Formula; Symmetry; System; Functional; Computed band gap [eV]; expt.
MoMn2Si; C2/m; -; LDA; 0.00; -
Ti6CN2; P42/mnm; (001) surface, 18.2 Å film; r2SCAN; 0.00; -
Pd₈Cu; -; slab model of the (110) surface, film thickness ~12 Å, {100}-oriented with respect to the parent cubic axes, Ni in place of the outermost Pd; HSE06; 0.00; -
rhombohedral vanadium(IV) selenide; No. 160; two-dimensional (2D) nanosheet, number of layers: 1; HSE06+D3; 1.01; -
C40 vanadium disilicide(112̄0) slab; -; 7.5 Å thick film; r2SCAN+D3(BJ); 0.00; bulk VSi2 (P6222): band gap = 0 eV (a metal, no gap)
orthorhombic KLiO; No. 64; -; GW (G₀W₀@PBE); 4.14; -
LaHg2; P6/mmm; (11-20) surface, 12.5 Å film; rev-vdW-DF2; 0.00; -
monoclinic Hg₂ZnSeTe₂; No. 8; -; HSE06; 0.47; -
hexagonal Ti₂ZnAl₃(101̄0) slab; No. 194; 8.9 Å thick film; HSE06; 0.00; -
Sr2SnO4; Cmce; (110) surface, 10.4 Å film; HISS; 4.58; bulk Sr2SnO4 (Cmce): optical gap = 4.6 eV (roughly, at an unstated temperature, by optical absorption)
silicon(IV) sulfide; -; slab model of the (010) surface, ~12 Å thick, outermost S replaced by O; LDA; 2.99; -
Sn2Ge2S3Se5; Pm; -; HSEsol; 0.97; -
orthorhombic Y₆PtZn₅(010) slab; No. 65; 22.3 Å thick film; HSE06; 0.00; -
monoclinic Hf₂S₃Se; No. 6; -; GW (G₀W₀@r2SCAN); 1.71; -
RbIn₄I₅; -; slab model of the (100) surface, film thickness ~11 Å, {310}-oriented with respect to the parent cubic axes; PBEsol; 1.84; -
orthorhombic Ru₂Co₂NiAl₅(010) slab; No. 38; 6.1 Å thick film; HSE06; 0.00; -
tetragonal SrZnSb₂(100) slab; No. 139; 10.9 Å thick film; PBEsol; 0.00; -
Sr2NbO4; I4/mmm; (100) surface, 6.0 Å film; PBEsol+DMFT; 0.00; -
monoclinic GaBNP; No. 12; -; HSE06+D3; 2.09; -
tetragonal TaFe₂Pt(100) slab; No. 119; 3.7 Å thick film; r2SCAN; 0.00; -
TiNiCuAl; -; slab model of the (110) surface, ~8 Å thick, outermost Al replaced by Ir; HSEsol; 0.00; -
tetragonal indium(III) antimonide(100) slab; No. 136; 11.9 Å thick film; HSE06; 1.00; bulk InSb (sphalerite, F-43m): band gap = 0.18 eV (at Γ)
monoclinic Mg₂ZnNiO₄; No. 6; -; HISS; 3.35; -
hexagonal TaSn₂; No. 181; -; HSE06; 0.00; -
TlI3; Pnma; (001) surface, 19.1 Å film; r2SCAN; 1.93; -
monoclinic Zr₄CO; No. 10; -; PBEsol; 0.00; -
trigonal Nb₃TeCl₇; No. 164; two-dimensional (2D) nanosheet, 2-layer slab; HSE06+D3(BJ); 1.61; -
tetragonal BaCaZn(110) slab; No. 123; 8.2 Å thick film; HSE06; 0.00; -
monoclinic Al₂Cu(010) slab; No. 11; 8.4 Å thick film; HSE06; 0.00; bulk Al2Cu (Al2Cu type, I4/mcm): band gap = 0 eV (a metal, no gap)
Ni2Al3; I4/mmm; -; PBEsol+DMFT; 0.00; -
hexagonal SrPtAs(112̄0) slab; No. 187; 8.5 Å thick film; HSEsol; 0.00; bulk SrPtAs (P63/mmc): band gap = 0 eV (a metal, no gap)
monoclinic YInSe₃(010) slab; No. 11; 6.2 Å thick film; GW (G₀W₀@PBE); 3.25; -